Formula & Space group & Functional & Remark & Highest Γ-point phonon frequency [1/cm] & measured \\
\hline
As1 Nb1 & I41md & PBEsol & without LO-TO splitting & 272 & highest zone-centre phonon = 268 cm⁻¹ (at room temperature, by Raman spectroscopy, on a single crystal) \\